crystal  space group  method  mean atomic volume [Å3/atom]  measured
B1 magnesium sulfide  -  MS-PBEl  17.9  volume 17.61 Å³/atom (diffraction)
Ta$_2$V$_3$Mn  R$\bar{3}$m  PBEsol  14.1  -